scandium aluminum fluoride (ScAl$_{2}$F$_{9}$) in P-3m1, #164; SevenNet-l3i5 (machine-learned potential); volume per atom: 13.6 Å^3/atom
yttrium palladium phosphide (YPdP) in P6$_{3}$/mmc, #194, (0001) biaxial strain, ε = +2%; HISS (remark: without LO-TO splitting); maximum zone-center phonon frequency (no LO-TO splitting): 280 cm-1
SrCaPb$_{2}$TeS$_{3}$ in Pm, #6; HSE06 hybrid DFT; theoretical band gap: 2.22 eV
lead oxide (Pb$_{3}$O$_{4}$) in Pbam, #55; PET-OMat-S (machine-learned potential); volume per atom: 17.8 Å^3/atom [measured: Pb3O4 (P42/mbc): volume 18.20 Å³/atom (293 K, diffraction)]
aluminum yttrium gallium nitride (Al$_{3}$Y$_{2}$GaN$_{6}$) in P-6m2, #187; GGA-PBEsol; lowest zone-center optical phonon frequency (negative if imaginary): -274.7 cm-1; orientationally averaged electronic relative permittivity ε$_{r}$,∞: 6.354; static refractive index n(0) averaged over directions: 2.521
Ag$_{3}$Cl$_{2}$At in Imm2, #44; r2SCAN meta-GGA; volume per atom: 29.8 Å^3/atom
Ga$_{4}$BP$_{5}$ in I-4m2, #119; r2SCAN meta-GGA; lowest zone-center optical phonon frequency (negative if imaginary): 86.00 cm-1; lattice thermal conductivity (κ$_{xx}$ + κ$_{yy}$ + κ$_{zz}$)/3 at room temperature: 33.74 W/mK; κ$_{L}$ perpendicular to c at room temperature: 37.04 W/mK; mean κ$_{lat}$ of the monoisotopic crystal at room temperature: 35.51 W/mK
BaMgAu2Zn in I-4m2; r2SCAN+SOC; volume per atom: 23.7 Å^3/atom